Within DFT-LDA, Fe2PtNi [Pmmm] (keeping the Ru2PtNi lattice) is found to have a total magnetic moment per atom of 1.6 μB per atom.
Within DFT (PBE), FeInO3 [R32] (remark: not the ground state) is found to have a total magnetic moment per atom of 1.0 μB per atom.
Within DFT (PBE), MnP2FeO6 [R3] is found to have a total magnetic moment per atom of 0.1 μB per atom.
Within DFT (PBEsol), ScVZn2 [P4/mmm] (AFM, alternating (100) planes) is found to have a total magnetic moment per atom of 0.0 μB per atom.
Experimentally, FePd (alloy, Fm-3m) has a saturation moment per atom of 1.685 μB (magnetic induction). Within WC, L10 FePd [P4/mmm] (spins ferromagnetic) is found to have a total magnetic moment per atom of 1.6 μB per atom.
NaMn2InSe4 [I-42m] was studied in DFT (PBE), where its total magnetic moment per atom equals 0.0 μB per atom.
Within r2SCAN meta-GGA, nickel chromate (NiCrO4) [Cmcm] ([100] axis strained uniaxially by +1%) is found to have a total magnetic moment per atom of 0.3 μB per atom.
GdV2Ge2 [I4/mmm] was studied in r2SCAN meta-GGA, where its total magnetic moment per atom equals 1.4 μB per atom.
SbVSe4 [P-6m2] was studied in r2SCAN meta-GGA, where its total magnetic moment per atom equals 0.2 μB per atom.
Within DFT-LDA, chromium diselenide (CrSe2) [P-3m1] is found to have a total magnetic moment per atom of 0.7 μB per atom.
BaCr2V2O8 [P1] was studied in PBE+U, where its total magnetic moment per atom equals 0.6 μB per atom.
Within DFT (PBE), MnFeNi2 [Pmmm] (biaxially strained by +2% in the (100) plane) is found to have a total magnetic moment per atom of 1.9 μB per atom.
MnMoN2 [P-6m2] was studied in WC (remark: not the ground state), where its total magnetic moment per atom equals 0.7 μB per atom.
VOs3B4 [Cmcm] was studied in DFT (PBE), where its total magnetic moment per atom equals 0.2 μB per atom.
Within PBE+U, Rb2V5O13 [I4mm] is found to have a total magnetic moment per atom of 0.1 μB per atom.
Experimentally, unstrained Cu2MnSn (Fm-3m) has a saturation moment per atom of 1.02 μB (printed as average moment per Mn atom). Cu2MnSn [Cmcm] (-2.25% biaxial strain in the (100) plane, other dimensions held) was studied in WC, where its total magnetic moment per atom equals 0.9 μB per atom.
ZrVN2 [P4/mmm] was studied in r2SCAN meta-GGA, where its total magnetic moment per atom equals 0.5 μB per atom.
ZrVS4 [P-3m1] (+1% biaxial strain in the (0001) plane) was studied in HSE06 hybrid DFT, where its total magnetic moment per atom equals 0.2 μB per atom.
YCr4Fe8 [I4/mmm] was studied in DFT (PBE), where its total magnetic moment per atom equals 0.8 μB per atom.
Within DFT (PBE), Nb3TiO8 [C2/m] (-1.5% biaxial strain in the (001) plane) (remark: doubtful) is found to have a total magnetic moment per atom of 0.0 μB per atom.
Within DFT (PBEsol), MnTiPSb [P3m1] (at 2 GPa) is found to have a total magnetic moment per atom of 0.7 μB per atom.
Within r2SCAN meta-GGA, SrVF6 [Cmme] is found to have a total magnetic moment per atom of 0.1 μB per atom.
In the lab, Co2MnSi (Fm-3m) shows a saturation moment per atom of 1.23 μB (L2_1 Heusler). Heusler Co2MnSi was studied in TPSS, where its total magnetic moment per atom equals 1.2 μB per atom.
Within r2SCAN+rVV10, chromium thiophosphate (CrPS4) [C2/m] is found to have a total magnetic moment per atom of 0.5 μB per atom.